DFT results

r²SCAN predicts that CdMnS₂ in #25 (remark: not the ground state) has a magnetization M of 1.25 Bohr magnetons per atom. HSE predicts that Y₂Sc₂AlN₅ in #160 has a minimum optical phonon frequency ω_min at the Γ point (imaginary modes negative) of 104.7 cm⁻¹. GGA-PBEsol gives NaNbTe₂ in #187 (remark: doubtful) an ε(0) of 18.2. PET-OMat-S (machine-learned potential) gives ZrWIr₆ in #187 (remark: without LO-TO splitting) a highest Γ-point phonon frequency of 231 cm⁻¹. HSE predicts that Be₂HgSSe₂ in #36 has a computed minimum direct band gap of 2.811 eV. In the lab, LaScO3 (Pnma) shows a band gap of 6.0 eV (onset of optical conductivity). PBE0 predicts that LaScO₃ in #187 has a computed Eg of 3.65 eV. HSE predicts that CdSnZn₂Te₄ in #12 (+2% biaxial strain in the (010) plane) has a volume per atom of 27.1 Å3/atom. In experiments on Ta2O5 (phase not stated), the electronic permittivity is 4.84 (from refractive index squared) and the refractive index is 2.28 (at 400 nm). r2SCAN+D3(BJ)-ATM gives Ta₂O₅ in #65 an average high-frequency dielectric constant of 4.905 and an isotropically averaged refractive index n(λ → ∞) of 2.215. PBEsol+DMFT gives HfZrCoNi in #38 a max. long-lived d moment (PM state) of 0.109 Bohr magnetons, an instantaneous d-shell moment (maximum over sites) of 1.429 Bohr magnetons and a m*/m_band of 1.120. HSE predicts that TaNb7 in P4/mmm (on the lattice of TaW7) has a density of states within about 0.2 eV of the Fermi energy of 1.054 states/eV per atom. r2SCAN+SOC predicts that W₅Mo₃ in #115 has a volume per atom of 16.1 Å3/atom. HSE predicts that Li₃PTe₄ in #215 has a computed minimum direct band gap of 1.926 eV, a mh* (harmonic average over directions) of 1.353 m_e, a G_VRH of 3.49 GPa, an isotropic Young's modulus in the Voigt–Reuss–Hill (VRH) scheme of 8.98 GPa, a second-order elastic constant C11 of 15.31 GPa and a second-order elastic constant C12 of 2.89 GPa. MACE-MPA-0 (machine-learned potential) predicts that ScAg₂GaS₄ in #82 has a volume per atom of 23.5 Å3/atom. r²SCAN predicts that stannite-type Ag₂ZnSnS₄ has a ΔHf of -0.48 eV/atom. GGA-PBEsol predicts that Zr2SbS in R3m (on the lattice of Ti2SbS) has a product of resistivity and electron mean free path in the ab plane of 10.94 10⁻¹⁶ Ω m² and a ρ0 × λ (∥ c) of 11.62 10⁻¹⁶ Ω m². MACE-MPA-0+D3(BJ) (machine-learned potential) gives ScNbS₄ in #13 a ΔHf of -1.27 eV/atom. When CuAlO2 (R-3m) is measured, the bulk modulus is 200 GPa (high-pressure X-ray diffraction). r²SCAN predicts that delafossite CuAlO2 in R-3m has a K0 of 189 GPa. HSE predicts that Mg₂Zn₃S₄Te in #160 has a computed Eg of 1.17 eV. r²SCAN predicts that VTaP₂ in #164 has a minimum optical phonon frequency ω_min at the Γ point (imaginary modes negative) of 199.3 cm⁻¹, a phonon-induced electrical resistivity parallel to the basal plane at room temperature of 31.23 μΩ cm, a c-axis resistivity due to electron-phonon scattering at room temperature of 32.76 μΩ cm, an e-ph coupling constant of 0.309 and a 300 K electron mean free path of 5.445 nm. Experimentally, RuSb2 (Pnnm) has a volume of 21.05 Å³/atom (diffraction). r²SCAN gives marcasite-type RuSb₂ a volume per atom of 21.5 Å3/atom. rVV10 predicts that HgCl2 in P3m1 (remark: without LO-TO splitting) has a highest Γ-point phonon frequency of 209 cm⁻¹. GGA-PBEsol predicts that Ta₂Mn₂Ir₃Rh in #69 (remark: doubtful: it relaxed to a cell whose proportions differ from the given one's by over 8%) has a minimum optical phonon frequency ω_min at the Γ point (imaginary modes negative) of 76.12 cm⁻¹. r²SCAN gives WPt₂Ni in #139 (on the lattice of WRu2Ni) a magnetization M of 0.00 Bohr magnetons per atom. HSE predicts that Ba2IrCu in R3m has a volume per atom of 35.7 Å3/atom. r²SCAN gives ZrWC in #189 a density of states within about 0.2 eV of the Fermi energy of 0.711 states/eV per atom. LDA predicts that Ir10NiAg in I4/mmm (remark: doubtful: it includes the strain energy of another functional's geometry) has a mixing energy relative to Ir₅Ni and Ir₅Ag in the P4/mmm structure of 40.23 meV/atom. PET-OMat-S (machine-learned potential) predicts that ScCu₄Al in #216 (remark: without LO-TO splitting) has a highest Γ-point phonon frequency of 332 cm⁻¹. r²SCAN gives Mg₂Cd₂HgSeTe₄ in #8 (-2% biaxial strain in the (010) plane) a minimum optical phonon frequency ω_min at the Γ point (imaginary modes negative) of 19.39 cm⁻¹. PET-MAD-S 1.6 (machine-learned potential) gives MgLaCuGa in #216 a speed of sound (longitudinal, polycrystalline) of 3.680 km/s, a transverse elastic wave velocity in the polycrystal of 1.649 km/s and a θD from elastic constants of 199.4 K. GGA-PBEsol gives Sr2SiAl7 in P-4m2 a ΔHf of -0.20 eV/atom. In experiments on CsICl2 (R-3m), the volume is 35.27 Å³/atom (diffraction). GGA-PBEsol gives CsICl2 in P63/mmc a volume per atom of 51.4 Å3/atom. HSE06+D3(BJ) gives Re₃SnS₆Se₂ in #156 a density of states within about 0.4 eV of the Fermi energy of 0.420 states/eV per atom.